Simulation summary

Calculations on MoNiCu [#187] with SevenNet-0 (machine-learned potential) (remark: without LO-TO splitting) yield a highest phonon wavenumber at q = 0 (without LO–TO splitting) of 236 cm^-1.

Calculations on La₆N₄SeS [#12] with PBEsol (remark: without LO-TO splitting) yield a highest phonon wavenumber at q = 0 (without LO–TO splitting) of 370 cm^-1.

With r2SCAN, we obtain for Hf3GeSn2 [P3m1] (remark: without LO-TO splitting) a highest phonon wavenumber at q = 0 (without LO–TO splitting) of 216 cm^-1.

Calculations on WC-type MoP (shear strain of +3% between the [0001] and [11-20] directions) with PBEsol (remark: without LO-TO splitting) yield a highest phonon wavenumber at q = 0 (without LO–TO splitting) of 438 cm^-1. Experimentally, unstrained MoP (P-6m2) has a highest zone-centre phonon of 409 cm⁻¹ (single crystal, Raman at room temperature).

Calculations on antimonselite (Sb₂Se₃) (-3% (010) biaxial strain) with HSE06+D3 (remark: without LO-TO splitting) yield a highest phonon wavenumber at q = 0 (without LO–TO splitting) of 237 cm^-1. Experiment gives unstrained Sb2Se3 (orthorhombic Pbnm, Pnma) a highest zone-centre phonon of 213.3 cm⁻¹ (single crystal, Raman spectroscopy).

Calculations on W₃In [#223] with HSE12s (remark: without LO-TO splitting) yield a highest phonon wavenumber at q = 0 (without LO–TO splitting) of 227 cm^-1.

Calculations on NiO₂ [#166] with HSE06+D3 (remark: without LO-TO splitting) yield a highest phonon wavenumber at q = 0 (without LO–TO splitting) of 711 cm^-1.

With PBEsol, we obtain for Fr₆H₂BrCl₃ [#8] (remark: without LO-TO splitting) a highest phonon wavenumber at q = 0 (without LO–TO splitting) of 543 cm^-1.

Calculations on HfAuCu₄ [#216] (+2% (001) biaxial strain) with r2SCAN (remark: without LO-TO splitting) yield a highest phonon wavenumber at q = 0 (without LO–TO splitting) of 325 cm^-1.

Calculations on AgCdSn [#107] with PBEsol (remark: without LO-TO splitting) yield a highest phonon wavenumber at q = 0 (without LO–TO splitting) of 118 cm^-1.

Calculations on Cd2Hg2ZnS5 [Imm2] with PBEsol (remark: without LO-TO splitting) yield a highest phonon wavenumber at q = 0 (without LO–TO splitting) of 294 cm^-1.

Calculations on AlIn3P3Sb [Pm] (+2.4% uniaxial strain along [100]) with PBEsol (remark: without LO-TO splitting) yield a highest phonon wavenumber at q = 0 (without LO–TO splitting) of 409 cm^-1.

Calculations on Ti2ZnPb [P4/mmm] with LDA (remark: without LO-TO splitting) yield a highest phonon wavenumber at q = 0 (without LO–TO splitting) of 286 cm^-1.

Calculations on delta-Pd2Al3 [P-3m1] with r2SCAN (remark: without LO-TO splitting) yield a highest phonon wavenumber at q = 0 (without LO–TO splitting) of 338 cm^-1.

Calculations on Cd₅SeTe₄ [#160] (-3% (0001) biaxial strain) with PBEsol (remark: without LO-TO splitting) yield a highest phonon wavenumber at q = 0 (without LO–TO splitting) of 189 cm^-1.

Calculations on Na3WO3F3 [R3] (-1.2% uniaxial strain along [0001]) with PBEsol (remark: without LO-TO splitting) yield a highest phonon wavenumber at q = 0 (without LO–TO splitting) of 914 cm^-1.

With vdW-DF3-opt1, we obtain for Nb2Pb [I4/mmm] (remark: without LO-TO splitting) a highest phonon wavenumber at q = 0 (without LO–TO splitting) of 204 cm^-1.

With HSE06, we obtain for BaSr₂As₂ [#164] (remark: without LO-TO splitting) a highest phonon wavenumber at q = 0 (without LO–TO splitting) of 157 cm^-1.

With HSE06, we obtain for IrGe₂ [#58] (remark: without LO-TO splitting) a highest phonon wavenumber at q = 0 (without LO–TO splitting) of 279 cm^-1.

With r2SCAN, we obtain for VS [Pnma] (-1% biaxial strain in the (001) plane) (remark: without LO-TO splitting) a highest phonon wavenumber at q = 0 (without LO–TO splitting) of 412 cm^-1.

Calculations on 3R-TaSe₂ (under 6 GPa pressure) with BEEF-vdW (remark: without LO-TO splitting) yield a highest phonon wavenumber at q = 0 (without LO–TO splitting) of 255 cm^-1.

Calculations on Zr₃Cu₂ [#139] (under 4 GPa pressure) with r2SCAN (remark: without LO-TO splitting) yield a highest phonon wavenumber at q = 0 (without LO–TO splitting) of 239 cm^-1.

With CHGNet 0.3.0 (machine-learned potential), we obtain for TiTa₂Nb₃ [#123] (remark: without LO-TO splitting) a highest phonon wavenumber at q = 0 (without LO–TO splitting) of 142 cm^-1.

With PBEsol, we obtain for Ca₂SrBr₆ [#189] (remark: without LO-TO splitting) a highest phonon wavenumber at q = 0 (without LO–TO splitting) of 175 cm^-1.